PSF3 [Pmn21], at 1 GPa by HSE06+D3 => theoretical band gap 6.06 eV
tetragonal GaTa4Si [I422] by GGA-PBEsol => lowest optical phonon at the zone centre (negative if imaginary) 102.1 cm⁻¹, resistivity from phonons at 300 K (in the basal plane) 62.46 μΩ cm, resistivity from phonons at 300 K (along c) 22.65 μΩ cm, electron-phonon coupling constant λ 0.455, electrons' mean free path at 300 K 3.959 nm
monoclinic AlInNa2Se2S2 [C2] by r²SCAN => density 3.251 g/cm³, mean distance to the nearest neighbour 2.452 Å, lattice constant a 9.124 Å, lattice constant b 9.829 Å, lattice constant c 6.458 Å, β of the conventional cell 133.7 °
tetragonal Ga2Se2Te [I4_1md], -4.5% biaxial strain parallel to (110) by PBEsol+SOC => energy relative to the unstrained cell 15.75 meV/atom, mean in-plane stress, positive in tension -2.154 GPa
hexagonal CuPdTa [P-6m2], lattice fixed to that of TaNiCu by GGA-PBEsol => resistivity times mean free path, ρλ (in the basal plane) 8.869 10⁻¹⁶ Ω m², resistivity times mean free path, ρλ (along c) 5.632 10⁻¹⁶ Ω m²
cubic SnCoMn2 [F-43m], +2.4% uniaxial strain parallel to [111] by HSE03 => density of states within about 0.2 eV of the Fermi level 0.562 states/eV per atom, spin polarisation near the Fermi level -54.55 %, largest spin moment on one atom 4.063 μB, energy relative to the unstrained cell 3.608 meV/atom, uniaxial stress, positive in tension 2.224 GPa
tetragonal Ti2Ba3S7 [I4/mmm], pressurized to 2 GPa by PET-OMAD-S (machine-learned potential) => lowest optical phonon at the zone centre (negative if imaginary) 20.85 cm⁻¹
rhombohedral AlZn2PdY4 [R-3m] by r²SCAN => resistivity from phonons at 300 K (in the basal plane) 41.19 μΩ cm, resistivity from phonons at 300 K (along c) 45.72 μΩ cm, electron-phonon coupling constant λ 0.395, electrons' mean free path at 300 K 4.779 nm
orthorhombic RuB [Immm] by r²SCAN+SOC => volume 10.3 Å³ per atom
monoclinic Ta2SrO6 [C2/m], sheared by +3.6% between the [100] and [010] axes by Hartree-Fock => energy relative to the unstrained cell 3.441 meV/atom, shear stress 2.034 GPa
rhombohedral VB2 [R-3m] by PET-OMAD-S (machine-learned potential) => volume 8.2 Å³ per atom [measured: VB2 (P6/mmm): volume 7.93 Å³/atom (295 K, diffraction)]
trigonal WPtBaO6 [P312] by MS1 (remark: doubtful) => mean electron effective mass 2.49 electron masses